First-principles data

- Mn₃Sn (space group P6₃/mmc, #194): LDA density of states within about 0.2 eV of the Fermi energy 1.269 states/eV per atom, spin polarization near the Fermi level 50.38 %, largest atomic spin magnetic moment 1.438 Bohr magnetons; vs observed: ordered moment = 3 μB (for Mn, by neutron diffraction)
- silicon: rSCAN arithmetic mean of the Voigt and Reuss shear moduli 69.74 GPa, E_Hill 168.8 GPa, C11 168.9 GPa, C12 61.07 GPa, C44 82.85 GPa; vs observed: shear modulus = 66.6 GPa (isotropic aggregate from single-crystal elastic constants), Young's modulus = 160 GPa (298 K), C11 = 167.4 GPa (diamond structure, elastic wave velocity), C12 = 63.94 GPa (300 K), C44 = 80 GPa (cubic)
- Mo3VSe4Te4 (space group Cm), +1% uniaxial strain along [100], other dimensions held: r2SCAN+rVV10 density of states within about 0.4 eV of the Fermi energy 0.455 states/eV per atom, E_strain 0.205 meV/atom, tension-positive uniaxial stress 0.382 GPa
- bismuth sulfide, free-standing 2D crystal, uniaxial Δa/a_0 = +6% at fixed transverse dimensions, with a the shortest lattice vector: HSE06@PBE valence band maximum below the vacuum level 6.85 eV